compound & symmetry & case & method & result & experiment \\
\hline
strontium manganite & P63/mmc & using the BaMnO3 cell parameters & r²SCAN & lowest q = 0 optical phonon frequency ν_opt (minus sign if imaginary) -93.99 cm-1 & - \\
layered α-lithium aluminate & - & biaxially strained by +1% in the (0001) plane & PET-OMat-S (machine-learned potential) & lowest q = 0 optical phonon frequency ν_opt (minus sign if imaginary) 217.6 cm-1 & - \\
NaGe2N3 & Cmc21 & - & PBE & lowest q = 0 optical phonon frequency ν_opt (minus sign if imaginary) 147.3 cm-1; one-third of the trace of the high-frequency dielectric tensor 5.177; n_avg (long-wavelength limit, mean over directions) 2.275 & - \\
BaTe2 & I4/mcm & +2% biaxial strain in the (001) plane, other dimensions held & PBEsol & lowest q = 0 optical phonon frequency ν_opt (minus sign if imaginary) -27.93 cm-1 & - \\
HfVN2 & P-6m2 & - & PET-OMat-S (machine-learned potential) & lowest q = 0 optical phonon frequency ν_opt (minus sign if imaginary) 164.8 cm-1 & - \\
BiSbSe2Te & R3m & under biaxial strain of +2.4% in the (0001) plane, other dimensions fixed & PBE+D3(BJ) & lowest q = 0 optical phonon frequency ν_opt (minus sign if imaginary) 46.06 cm-1 & - \\
cubic CsCdCl3 & Pm-3m & +3% biaxial strain in the (001) plane & PBEsol & lowest q = 0 optical phonon frequency ν_opt (minus sign if imaginary) 41.04 cm-1; one-third of the trace of the high-frequency dielectric tensor 3.535; n_avg (long-wavelength limit, mean over directions) 1.880; refractive index difference ne − no 0.004 & unstrained CsCdCl3 (P63/mmc): refractive index 1.737 (at 589 nm, in the basal plane, grain immersion in white light) \\
ordered Si0.5Ge0.5 & I-4m2 & - & r²SCAN & lowest q = 0 optical phonon frequency ν_opt (minus sign if imaginary) 91.02 cm-1 & - \\
MgBe4Au3 & R3 & - & MACE-MPA-0 (machine-learned potential) & lowest q = 0 optical phonon frequency ν_opt (minus sign if imaginary) 64.04 cm-1 & - \\
ordered Hg0.5Zn0.5S & R3m & biaxially strained by +3% in the (0001) plane & LDA & lowest q = 0 optical phonon frequency ν_opt (minus sign if imaginary) 39.90 cm-1 & - \\
Rb2PdTe2 & Immm & biaxially strained by +1.5% in the (001) plane & LDA & lowest q = 0 optical phonon frequency ν_opt (minus sign if imaginary) 42.72 cm-1 & - \\
indium arsenide & P63/mmc & - & BLYP & lowest q = 0 optical phonon frequency ν_opt (minus sign if imaginary) 55.32 cm-1 & - \\
ScZnAlO4 & R3m & - & PET-MAD-S 1.6 (machine-learned potential) & lowest q = 0 optical phonon frequency ν_opt (minus sign if imaginary) 96.53 cm-1 & - \\
4H-silicon carbide & P63mc & biaxially strained by -2.4% in the (0001) plane & EDIP (force field) & lowest q = 0 optical phonon frequency ν_opt (minus sign if imaginary) 206.7 cm-1 & - \\
nickel chloride & - & free-standing 2D crystal, in-plane εxx = εyy = -1.2% & PET-OMat-S (machine-learned potential) & lowest q = 0 optical phonon frequency ν_opt (minus sign if imaginary) 160.7 cm-1 & - \\
α-B & R-3m & -3% uniaxial strain along [1-100] & PBEsol & lowest q = 0 optical phonon frequency ν_opt (minus sign if imaginary) 485.3 cm-1; one-third of the trace of the high-frequency dielectric tensor 9.622; n_avg (long-wavelength limit, mean over directions) 3.102 & unstrained B (beta-rhombohedral, R-3m): electronic permittivity 8.4 (polycrystal, short-wavelength side of the 21 um absorption band); unstrained B (phase not stated): refractive index 3.4 \\
aluminum tantalate & Cmmm & - & PBE & lowest q = 0 optical phonon frequency ν_opt (minus sign if imaginary) 94.23 cm-1; one-third of the trace of the high-frequency dielectric tensor 4.657; n_avg (long-wavelength limit, mean over directions) 2.158 & - \\
Cs2FBr & R-3m & using the Cs2FCl cell parameters & vdW-DF-cx & lowest q = 0 optical phonon frequency ν_opt (minus sign if imaginary) 60.99 cm-1 & - \\
MnCo2 & P-3m1 & under an applied pressure of 2.5 GPa & LDA & lowest q = 0 optical phonon frequency ν_opt (minus sign if imaginary) 135.4 cm-1 & - \\
Ba2ZrTiO6 & P4/mmm & biaxially strained by -0.5% in the (100) plane & rigid-ion Morse (force field) & lowest q = 0 optical phonon frequency ν_opt (minus sign if imaginary) 105.3 cm-1 & - \\
antifluorite potassium oxide & - & +0.8% uniaxial strain parallel to [111] & PET-OMAD-S (machine-learned potential) & lowest q = 0 optical phonon frequency ν_opt (minus sign if imaginary) 153.0 cm-1 & - \\
SrAlSn & P-6m2 & using the SrAlGe cell parameters & PET-OMat-S (machine-learned potential) & lowest q = 0 optical phonon frequency ν_opt (minus sign if imaginary) -62.84 cm-1 & - \\
CoAl3 & P4/mmm & under biaxial strain of +2.4% in the (001) plane, other dimensions fixed & LDA & lowest q = 0 optical phonon frequency ν_opt (minus sign if imaginary) 76.84 cm-1 & - \\
ordered W0.25Mo0.75Te2 & Pmm2 & - & LDA & lowest q = 0 optical phonon frequency ν_opt (minus sign if imaginary) 29.94 cm-1 & - \\
cubic perovskite strontium titanate & - & - & PET-OMat-S (machine-learned potential) & lowest q = 0 optical phonon frequency ν_opt (minus sign if imaginary) -130.9 cm-1 & - \\
Mo2S2SeTe & P3m1 & -1% uniaxial strain parallel to [0001] & PET-MAD-S 1.6+D3(BJ) (machine-learned potential) & lowest q = 0 optical phonon frequency ν_opt (minus sign if imaginary) 30.32 cm-1 & - \\
In4PAsSb2 & I-4 & - & PET-OMat-S (machine-learned potential) & lowest q = 0 optical phonon frequency ν_opt (minus sign if imaginary) 45.80 cm-1 & - \\
InGaPSb & R3m & under biaxial strain of +1.5% in the (0001) plane, other dimensions fixed & MACE-MPA-0 (machine-learned potential) & lowest q = 0 optical phonon frequency ν_opt (minus sign if imaginary) 49.07 cm-1 & - \\
hexagonal-diamond germanium & P63/mmc & under biaxial strain of +2.4% in the (0001) plane, other dimensions fixed & Tersoff (force field) & lowest q = 0 optical phonon frequency ν_opt (minus sign if imaginary) 106.5 cm-1 & - \\
SrAl2ZrO6 & P4/mmm & - & rigid-ion Morse (force field) & lowest q = 0 optical phonon frequency ν_opt (minus sign if imaginary) -139.5 cm-1 & - \\
In2GaPAs2 & I-4m2 & - & PET-OMat-S+D3(BJ) (machine-learned potential) & lowest q = 0 optical phonon frequency ν_opt (minus sign if imaginary) 52.69 cm-1 & - \\
ordered CdSe0.5Te0.5 & P3m1 & biaxially strained by -1.5% in the (11-20) plane & Stillinger-Weber (force field) & lowest q = 0 optical phonon frequency ν_opt (minus sign if imaginary) 62.60 cm-1 & - \\